Simulation summary

[HISS] S8Si3Zr (space group P2/m, No. 10): calculated band-gap energy = 0.84 eV
[MS-PBEl] NbPSe2Sr (space group P4/mmm, No. 123): calculated band-gap energy = 0.00 eV
[AM05] GaAl3SbPAs2 (space group Amm2): calculated band-gap energy = 0.69 eV
[HSE06] Mg2NaAlTe4 (space group I-42m): calculated band-gap energy = 3.06 eV
[PBEsol] CoHf2Pd9 (space group P4/mmm, No. 123): calculated band-gap energy = 0.00 eV
[HSE06] AuLaO2 (space group Pnnm, No. 58): calculated band-gap energy = 3.37 eV
[rev-vdW-DF2] Se8SnTa2V (space group P3m1, No. 156), -1% [11-20] uniaxial strain: calculated band-gap energy = 0.00 eV
[PBEsol] Co (space group P4132), -3.6% biaxial strain in the (001) plane: calculated band-gap energy = 0.00 eV [experiment: unstrained Co (P63/mmc): band gap = 0 eV (a metal, no gap)]
[r²SCAN] Cu4FeHf (space group F-43m, No. 216): calculated band-gap energy = 0.00 eV
[HSE06] CrO6Sb2 (space group P42/mnm, No. 136): calculated band-gap energy = 0.00 eV
[HSE06] CoPdNi4 (space group C2/m): calculated band-gap energy = 0.00 eV
[rVV10] CSe2 (carbon diselenide) (space group P42/mnm, No. 136), external pressure of 4 GPa: calculated band-gap energy = 1.03 eV
[HSE06] Cu3Fe6Ir2Pd (space group P4/mmm, No. 123): calculated band-gap energy = 0.00 eV
[HSE12] In5GaSb5As (space group P3m1), +1.5% biaxial strain in the (0001) plane: calculated band-gap energy = 0.24 eV
[rev-vdW-DF2+SOC] Re (rhenium) (space group P63/mmc, No. 194): calculated band-gap energy = 0.00 eV [experiment: Re (phase not stated): band gap = 0 eV (a metal, no gap)]
[QSGW] HfPbPd (space group F-43m, No. 216): calculated band-gap energy = 0.50 eV
[M06-2X] C5H5I3Zr (space group P21/m), at 1.5 GPa: calculated band-gap energy = 5.68 eV
[rVV10] C24H20ClNO2Te2 (space group P-1, No. 2): calculated band-gap energy = 0.74 eV
[HSE06] O12Pb2W2Y2Zn (space group R-3, No. 148), (0001) plane strained biaxially by -0.5%: calculated band-gap energy = 3.82 eV
[vdW-DF-cx] ReS2Se4Ta2 (space group P3m1, No. 156): calculated band-gap energy = 0.00 eV
[evGW0@r2SCAN] BrHSeZr (space group R3m, No. 160): calculated band-gap energy = 2.95 eV
[LDA] Cd5SeTe4 (space group I-4, No. 82), sheared by +4.5% between the [110] and [001] axes: calculated band-gap energy = 0.33 eV [experiment: unstrained Cd5SeTe4 (alloy, F-43m): band gap = 1.43 eV (photoluminescence)]
[HSE06] Cu2Mn2O6Te (space group C2/m, No. 12) (remark: not the ground state; doubtful): calculated band-gap energy = 0.94 eV
[r2SCAN-L] Co3CuInSn (space group P3m1, No. 156): calculated band-gap energy = 0.00 eV